When CsCoO2 (Cmce) is measured, the ordered moment is 2.628 μB (for Co, 300 K, neutron powder diffraction). r²SCAN+rVV10 predicts that CsCoO2 (I-42d) has a maximum local magnetic moment of 2.53 μB, a volume magnetization μ0M of 0.00 T and a magnetic energy difference ΔE = E_other − EFM (lowest-energy other order) of -255.8 meV per magnetic atom.
r2SCAN meta-GGA gives Li4FeNiSi6 (P-3m1) a maximum local magnetic moment of 1.31 μB, a volume magnetization μ0M of 0.00 T, a magnitude of the spin polarisation of the Fermi-level density of states of 0.0 % and a magnetic energy difference ΔE = E_other − EFM (lowest-energy other order) of -25 meV per magnetic atom.
r²SCAN+U gives Ca2NiF7 (C2/m) a maximum local magnetic moment of 0.89 μB, a volume magnetization μ0M of 0.00 T and a magnetic energy difference ΔE = E_other − EFM (lowest-energy other order) of -82.1 meV per magnetic atom.
r²SCAN+U gives Ra2FeO3I (P4/nmm) a maximum local magnetic moment of 3.73 μB, a volume magnetization μ0M of 0.00 T and a magnetic energy difference ΔE = E_other − EFM (lowest-energy other order) of -125 meV per magnetic atom.
r²SCAN+rVV10 gives SrCuIO6 (R3) (remark: the magnetic order is undecided) a maximum local magnetic moment of 1.02 μB, a volume magnetization μ0M of 0.00 T and a magnetic energy difference ΔE = E_other − EFM (lowest-energy other order) of -1 meV per magnetic atom.
r2SCAN meta-GGA predicts that Mn5PtSn2 (P4/mmm) has a maximum local magnetic moment of 4.05 μB, a volume magnetization μ0M of 0.00 T, a magnitude of the spin polarisation of the Fermi-level density of states of 0.0 % and a magnetic energy difference ΔE = E_other − EFM (lowest-energy other order) of -134 meV per magnetic atom.
r2SCAN meta-GGA predicts that MnZnGe2As4 (P2221) has a maximum local magnetic moment of 4.06 μB, a volume magnetization μ0M of 0.00 T and a magnetic energy difference ΔE = E_other − EFM (lowest-energy other order) of -87 meV per magnetic atom.
r2SCAN meta-GGA predicts that NdCoGe (P4/nmm) (remark: 4f moments left out) has a maximum local magnetic moment of 1.50 μB, a volume magnetization μ0M of 0.00 T, a magnitude of the spin polarisation of the Fermi-level density of states of 0.0 % and a magnetic energy difference ΔE = E_other − EFM (lowest-energy other order) of -32 meV per magnetic atom.
r2SCAN meta-GGA gives Co4Pt3Sn (P-4m2) a maximum local magnetic moment of 2.13 μB, a volume magnetization μ0M of 0.85 T, a magnitude of the spin polarisation of the Fermi-level density of states of 62 % and a magnetic energy difference ΔE = E_other − EFM (lowest-energy other order) of 22 meV per magnetic atom.
r2SCAN meta-GGA gives LiCeMgHg (F-43m) a maximum local magnetic moment of 1.04 μB, a volume magnetization μ0M of 0.00 T, a magnitude of the spin polarisation of the Fermi-level density of states of 0.0 % and a magnetic energy difference ΔE = E_other − EFM (lowest-energy other order) of -4.3 meV per magnetic atom.
r²SCAN+U gives NiMnAl2O6 (R3) a maximum local magnetic moment of 2.67 μB, a volume magnetization μ0M of 0.13 T and a magnetic energy difference ΔE = E_other − EFM (lowest-energy other order) of -3.4 meV per magnetic atom.
r2SCAN meta-GGA gives RbMnCrSe2 (Cccm) a maximum local magnetic moment of 4.02 μB and a volume magnetization μ0M of 0.00 T.
r2SCAN meta-GGA predicts that ScVNiAl (F-43m) has a maximum local magnetic moment of 2.43 μB, a volume magnetization μ0M of 0.58 T, a magnitude of the spin polarisation of the Fermi-level density of states of 31 % and a magnetic energy difference ΔE = E_other − EFM (lowest-energy other order) of 88 meV per magnetic atom.
r2SCAN meta-GGA predicts that Na5Rh2OsO8 (C2/m) has a maximum local magnetic moment of 1.35 μB, a volume magnetization μ0M of 0.00 T and a magnetic energy difference ΔE = E_other − EFM (lowest-energy other order) of -28 meV per magnetic atom.
r²SCAN+rVV10 gives MnHfN2 (P3m1) a maximum local magnetic moment of 3.59 μB, a volume magnetization μ0M of 0.00 T and a magnetic energy difference ΔE = E_other − EFM (lowest-energy other order) of -350.1 meV per magnetic atom.
r2SCAN meta-GGA gives MgCr2Be3 (P63/mmc) a maximum local magnetic moment of 3.25 μB, a volume magnetization μ0M of 0.00 T, a magnitude of the spin polarisation of the Fermi-level density of states of 0.0 % and a magnetic energy difference ΔE = E_other − EFM (lowest-energy other order) of -893.9 meV per magnetic atom.